Calculations on ZnPdSr2Si6 [#8] with revPBE yield a cell volume per atom of 20 Å^3/atom.
With rev-vdW-DF2, we obtain for AlB2N3 [#42] a cell volume per atom of 10 Å^3/atom.
With DFT (LDA), we obtain for CsCl-type ZnY a cell volume per atom of 21 Å^3/atom. As measured, it has a volume of 22.90 Å³/atom (diffraction).
Calculations on NaCl-type HfC (-1% (110) biaxial strain) with DFT-PBEsol yield a cell volume per atom of 12 Å^3/atom.
With DFT (LDA), we obtain for half-Heusler BiPtLu [#216] a cell volume per atom of 23 Å^3/atom.
With PBE+U, we obtain for Sn4Mn2O9F2 [#12] a cell volume per atom of 14 Å^3/atom.
With PET-MAD-S 1.6+D3(BJ) (machine-learned potential), we obtain for alpha-quartz GeO2 a cell volume per atom of 13 Å^3/atom. When GeO2 (P3121) is measured, the volume is 13.53 Å³/atom (diffraction).
Calculations on rock-salt InN [#225] with GFN1-xTB (tight binding) yield a cell volume per atom of 14 Å^3/atom. Experiment gives InN (P63mc) a volume of 15.39 Å³/atom (diffraction).
Calculations on Ga2SeS [#186] with r2SCAN+D4 yield a cell volume per atom of 23 Å^3/atom.
Calculations on GaAlP2 [P3m1] (at 20 GPa) with DFT (LDA) yield a cell volume per atom of 17 Å^3/atom.
Calculations on GaScTe3 [#156] with DFT (LDA) yield a cell volume per atom of 30 Å^3/atom.
Calculations on BAlP2 [#156] with MS2 yield a cell volume per atom of 16 Å^3/atom.
With MACE-MPA-0 (machine-learned potential), we obtain for Nb4TaN5 [#187] (+1.2% (11-20) biaxial strain) a cell volume per atom of 11 Å^3/atom.
Calculations on wurtzite MgTe with DFT-PBEsol yield a cell volume per atom of 33 Å^3/atom. When MgTe (P63mc) is measured, the volume is 32.42 Å³/atom (diffraction).
With PBE+D4, we obtain for AgCuAl2 [Pmm2] (+3% uniaxial strain along [001]) a cell volume per atom of 15 Å^3/atom.
With DFT-PBE, we obtain for GaAlSbBi [#156] (+0.75% (0001) biaxial strain) a cell volume per atom of 32 Å^3/atom.